At the HSE06@PBE level, CdInAlO4 in Imma (+1.5% biaxial strain in the (001) plane) shows a calculated smallest direct gap of 2.753 eV.

At the DFT (LDA) level, an atomically thin sheet of Cd3ZnCl8 shows a calculated smallest direct gap of 4.005 eV.

According to PW91, Li16Nb2N8O in R-3 has a calculated smallest direct gap of 3.558 eV.

According to HSE06@PBE, Mo2S3Se in Cm has a calculated smallest direct gap of 1.890 eV.

At the GW (G0W0 from PBEsol) level, Al3PAs2 in I-4m2 shows a calculated smallest direct gap of 2.456 eV.

At the PBE0 level, Cd2Mg2S3Se in P3m1 shows a calculated smallest direct gap of 3.617 eV.

According to DFT-PBEsol, Cd2GeZnO4 in Amm2 (under 6 GPa pressure) has a calculated smallest direct gap of 2.478 eV.

According to vdW-DF-cx, BaSrTi2O6 (BST 50/50) in P4/mmm ([110], [001] shear strain component = +1.5%) has a calculated smallest direct gap of 2.047 eV. Experiment gives BaSrTi2O6 (alloy, Pm-3m) a smallest direct gap of 3.96 eV (film, optical transmittance).

At the DFT-PBE level, Sc2InN3 in P-3m1 shows a calculated smallest direct gap of 2.108 eV.

According to LAK, SiGe3 in P6_3mc has a calculated smallest direct gap of 0.754 eV.

At the DFT-HSE06 level, CuAlCl2Br2 in Cm shows a calculated smallest direct gap of 3.176 eV. When CuAlCl2Br2 (alloy, P-42c) is measured, the optical gap is 4.39 eV (diffuse reflectance onset).

At the DFT-PBE level, SrMgOTe in Cmcm shows a calculated smallest direct gap of 1.677 eV.

At the DFT-PBE level, CdSiO3 in R-3 (at 2 GPa) shows a calculated smallest direct gap of 2.509 eV. In the lab, CdSiO3 (P21/c) at ambient pressure shows a band gap of 5.1 eV (powder, 10 K, synchrotron UV-VUV luminescence excitation edge).

At the GW (G0W0 from PBE) level, antifluorite sodium monoxide (-2.4% uniaxial deformation along [111]) shows a calculated smallest direct gap of 3.491 eV.

According to GW (G0W0 from PBE), cubic double perovskite barium yttrium niobate (keeping the Ba2ScNbO6 lattice) has a calculated smallest direct gap of 4.575 eV. Experimentally, unstrained Ba2YNbO6 (Fm-3m) has a band gap of 3.8 eV (powder, diffuse reflectance).

At the HSE06@PBE level, an atomically thin sheet of Pb2Si4As3P3 shows a calculated smallest direct gap of 1.809 eV.

According to GW (G0W0 from PBE), half-Heusler ScNiBi in F-43m (ε_biax = -1.6% in the (001) plane) has a calculated smallest direct gap of 0.914 eV.

At the DFT-PBE level, Pb2HfSnS6 in Pmm2 shows a calculated smallest direct gap of 1.002 eV.

According to DFT (LDA), Th2N2S in I4/mmm has a calculated smallest direct gap of 1.877 eV.

At the r2SCANh level, ZrTi3O8 in C2/m (under 3 GPa pressure) shows a calculated smallest direct gap of 3.275 eV.

At the DFT-PBEsol level, KBiHf2O6 in Pmm2 (at 2.5 GPa) shows a calculated smallest direct gap of 3.522 eV.

According to HSE06@PBE, rhombohedral double perovskite Ba2BiTaO6 has a calculated smallest direct gap of 3.796 eV. In the lab, Ba2BiTaO6 (R-3) shows a band gap of 3.2 eV (film, 40 nm, optical absorption).

According to DFT-HSE06, 1T-hafnium(IV) selenide in P-3m1 has a calculated smallest direct gap of 2.150 eV. In the lab, HfSe2 (P-3m1) shows a smallest direct gap of 2.02 eV (1T, reflectivity).

At the DFT-PBEsol level, LaLuAl2O6 in Imm2 shows a calculated smallest direct gap of 4.383 eV.